MACE-MPA-0 (machine-learned potential) predicts that barium aluminum tantalate (Ba2AlTaO6) [P4/mmm] has an arithmetic mean of the Voigt and Reuss shear moduli of 96.43 GPa, a Hill-averaged Young's modulus of 237.7 GPa, a stiffness matrix element C11 of 284.6 GPa, a stiffness matrix element C12 of 96.77 GPa, a stiffness matrix element C13 of 100.2 GPa and a stiffness matrix element C33 of 191.3 GPa. r2SCAN gives ferroelectric cesium dihydrogen phosphate ((001)-plane biaxial strain: -0.8%) (remark: without LO-TO splitting) an ω_max(Γ) of 2903 cm-1. Measurements on unstrained CsH2PO4 (P21) find a highest zone-centre phonon of 2680 cm⁻¹ (80 K, Raman). r2SCAN predicts that TiIr2PtSi4 [Pm] (-1% uniaxial strain along [010]) has a first-shell Ti bond distance (max.) of 2.655 Å and a strain averaged over the two transverse directions of 0.529 %. r2SCAN predicts that a sheet of CuSnO2 (+1.5% biaxial strain in its plane) has an avg. in-plane σ2D (tension > 0) of 1.647 N/m. LDA gives Mn2PtNi [Pmmm] ((001)-plane biaxial strain: +0.5%) (remark: doubtful) a first-shell Pt bond distance (max.) of 2.643 Å and a strain component in the direction normal to (001) of -0.289 %. PET-OMAD-S+D3(BJ) (machine-learned potential) gives ordered GaP0.6As0.4 [I-4m2] a ΔHf of -0.33 eV/atom. PBE predicts that a sheet of Mo2SeTe3 (+1% uniaxial strain along a shortest lattice vector) has an a of 3.522 Å, a unit-cell edge length b of 6.020 Å, a mean nearest-neighbor separation of 2.638 Å, a separation of the outermost nuclei along the surface normal of 3.678 Å, a distance from tellurium to the closest atom in its first coordination shell of 2.720 Å and a first-shell Te bond distance (max.) of 2.735 Å. PBEsol gives ordered BaZr0.5Ti0.5O3 [Fm-3m] a mass density of 6.272 g/cm³, a mean nearest-neighbor separation of 2.169 Å, an a of 8.142 Å and a closest interatomic contact involving titanium of 1.976 Å.